Calculated properties

[DFT-PBE] cesium tin(IV) iodide (Cs2SnI6) (Fm-3m, #225), biaxial ε∥ = -0.5%, (110) plane: theoretical smallest valence-to-conduction band gap at the same k-point = 0.234 eV
[PBEsol+D3(BJ)] Al4Se3S (Pm, #6): theoretical smallest valence-to-conduction band gap at the same k-point = 1.129 eV
[WC] SnSiO4 (Cmmm, #65): theoretical smallest valence-to-conduction band gap at the same k-point = 1.597 eV
[HSE06@PBE] GeSi3C4 (P3m1, #156), using the SnSi3C4 cell parameters: theoretical smallest valence-to-conduction band gap at the same k-point = 4.244 eV
[HSE06@PBE] GeSi3O8 (Cmmm, #65), biaxial ε∥ = +1.5%, (001) plane: theoretical smallest valence-to-conduction band gap at the same k-point = 5.735 eV
[DFT-PBEsol] molybdenum diselenide (MoSe2), free-standing 2D crystal, biaxially strained in plane by -1%: theoretical smallest valence-to-conduction band gap at the same k-point = 1.679 eV
[GLLB-SC] rhombohedral barium titanate, biaxial ε∥ = +1.5%, (0001) plane: theoretical smallest valence-to-conduction band gap at the same k-point = 5.072 eV; vs experimental value: unstrained BaTiO3 (tetragonal, P4mm): smallest direct gap 3.13 eV (single crystal, 298 K, from k^2 extrapolation, optical absorption edge)
[HSE06@PBE] HfWO5 (hafnium tungsten oxide) (Pmm2, #25): theoretical smallest valence-to-conduction band gap at the same k-point = 3.187 eV
[DFT-HSE06] Al3As2Sb (P3m1, #156), biaxial ε∥ = +1%, (10-10) plane: theoretical smallest valence-to-conduction band gap at the same k-point = 1.361 eV
[DFT-r2SCAN] Ag3AsS3 (R3c), -1.2% biaxial strain in the (0001) plane: theoretical smallest valence-to-conduction band gap at the same k-point = 1.744 eV; vs experimental value: unstrained Ag3AsS3 (R3c): smallest direct gap 2.17 eV (optical absorption)
[HSE06@PBE] MoSeTe (P-3m1): theoretical smallest valence-to-conduction band gap at the same k-point = 1.761 eV
[DFT-r2SCAN] Ga2AlP2As (P3m1, #156): theoretical smallest valence-to-conduction band gap at the same k-point = 1.627 eV